First-principles data

When CaSnWO6 [P312] is calculated with DFT-PBEsol, the volume per atom is 13.3 Å3/atom.
We ran DFT (LDA) on Ca2ZnWO6 [I4/m, no. 87] and found that its volume per atom is 11.2 Å3/atom.
We ran DFT (LDA) on alpha-O [C2/m] and found that its volume per atom is 14.7 Å3/atom.
When Mo4AlSnC2 [P-6m2, no. 187] is calculated with DFT-PBEsol, the volume per atom is 13.8 Å3/atom.
We ran DFT-PBEsol on Ta2O5 [Cmmm, no. 65] (+2.4% biaxial strain in the (100) plane) and found that its lowest optical-branch frequency at the BZ center (negative for an imaginary mode) is -216.4 cm-1.
When Au3SF2 [Immm, no. 71] (+1.6% uniaxial strain along [100]) is calculated with r2SCAN+D3(BJ), the longest center-to-vertex distance in the S coordination polyhedron is 2.447 Å and the avg. transverse strain εT is -0.650 %.
We ran DFT (r2SCAN) on BaSrMgAs2 [Cmc21, no. 36] (at 1 GPa) (remark: without LO-TO splitting) and found that its ω_max(Γ) is 277 cm-1.
When Cu3TaSe3Te [R3m, no. 160] is calculated with vdW-DF-C09, the calculated energy gap is 1.33 eV.
We ran DFT (r2SCAN) on RuRhAl2 [Fm-3m] (on the lattice of RuNiAl2) and found that its electron-phonon coupling parameter is 0.107 and its electron mean free path λ (300 K) is 47.88 nm.
We ran hybrid DFT (HSE06) on MgZn5S4Te2 [Cm, no. 8] (remark: without LO-TO splitting) and found that its ω_max(Γ) is 341 cm-1.
We ran DFT (LDA) on TiTaIr2 [Pm] and found that its volume per atom is 15.1 Å3/atom.
We ran TPSS on TiTaMoIr [F-43m, no. 216] and found that its heat of formation is -0.58 eV atom⁻¹.
When Mg3NSb [Pm-3m, no. 221] is calculated with hybrid DFT (HSE06), the volume per atom is 16.3 Å3/atom.
When Fe5Ru [C2/m, no. 12] is calculated with DFT-PBEsol, the net magnetic moment μ is 2.00 μB/atom.
When Ba2CrTaSO5 [I4mm, no. 107] is calculated with DFT (r2SCAN) (remark: not the ground state), the lowest optical-branch frequency at the BZ center (negative for an imaginary mode) is 44.16 cm-1.
We ran DFT (r2SCAN) on TiCr5 [C2/m, no. 12] (on the lattice of TiV5) (remark: without LO-TO splitting) and found that its ω_max(Γ) is 282 cm-1.
When TiNbSe4 [P-3m1] is calculated with rVV10, the stiffness matrix element C33 is 50.16 GPa, the stiffness matrix element C44 is 14.27 GPa and the Poisson's ratio from the Hill-averaged bulk and shear moduli is 0.249.
When 3C-SiC (+1.5% shear strain between [110] and [001]) is calculated with hybrid DFT (HSE06), the calculated minimum direct band gap is 5.745 eV. When unstrained SiC (cubic, F-43m) is measured, the smallest direct gap is 6.0 eV (300 K).
When RuIr3 [Pmmm, no. 47] is calculated with DFT (LDA) (remark: doubtful: it includes the strain energy of another functional's geometry), the heat of formation is -0.01 eV atom⁻¹.
We ran DFT-PBEsol on Pb2SnZnSe4 [Pm, no. 6] (remark: doubtful) and found that its orientationally averaged electronic relative permittivity εr,∞ is 10.48 and its mean long-wavelength refractive index is 3.238.
When B19 TiAu (+1% biaxial strain in the (001) plane) is calculated with AM05, the volume per atom is 16.5 Å3/atom. Experiment gives unstrained TiAu (Pm-3m) a volume of 17.23 Å³/atom (diffraction).
We ran r2SCAN+D3(BJ) on Se2S [C2, no. 5] (-1.2% biaxial strain in the (010) plane) and found that its volume per atom is 26.0 Å3/atom.
We ran PET-OMat-S (machine-learned potential) on Au4Si [I-42m, no. 121] (-4.5% uniaxial strain along [110]) (remark: without LO-TO splitting) and found that its ω_max(Γ) is 300 cm-1.
We ran DFT-PBEsol on Sn3PbS2Se2 [C2/m] and found that its G_VRH is 31.93 GPa, its VRH-averaged elastic modulus E is 80.84 GPa, its Γ-point frequency of the computational cell's topmost phonon branch is 201.8 cm-1, its mixing enthalpy with respect to C2/m Pb2SSe and C2/m Sn2SSe is 2.069 meV/atom, its Poisson's ratio from the Hill-averaged bulk and shear moduli is 0.266 and its longitudinal acoustic velocity (polycrystalline average) is 3.956 km s⁻¹.
We ran DFT (r2SCAN) on CoNi2Al [R-3m, no. 166] (on the lattice of CoNi2Cu) and found that its mean nearest-neighbour distance is 2.470 Å and its mean Al-site bond distance (CN = 12) is 2.476 Å.
We ran DFT-PBEsol on MgZrSiO5 [Cc, no. 9] and found that its compression modulus is 111 GPa.
When PF5 [P63/mmc, no. 194] (at 0.5 GPa) is calculated with HSE06+D3 (remark: without LO-TO splitting), the ω_max(Γ) is 1010 cm-1.
When NaScH4 [Cmcm, no. 63] is calculated with r2SCAN+D3(BJ), the hole eff. mass (directional harmonic avg.) is 1.257 m_e.
We ran DFT-PBEsol on Ba3SrTa2O9 [P-3m1, no. 164] and found that its heat of formation is -3.07 eV atom⁻¹.
We ran DFT-PBEsol on TaNiAl2 [P4/mmm, no. 123] and found that its stiffness matrix element C13 is 132.4 GPa, its stiffness matrix element C33 is 223.8 GPa, its stiffness matrix element C44 is 124.6 GPa, its isotropically averaged Drude plasma energy is 4.701 eV, its free-carrier plasma energy in the ab plane is 4.976 eV and its c-axis Drude plasma frequency is 4.097 eV.
When TiPdCuIn [F-43m] is calculated with r2SCAN+D3(BJ)-ATM+SOC, the heat of formation is -0.41 eV atom⁻¹.
We ran DFT (r2SCAN) on SrAlSn3 [I4mm, no. 107] (remark: without LO-TO splitting) and found that its ω_max(Γ) is 281 cm-1.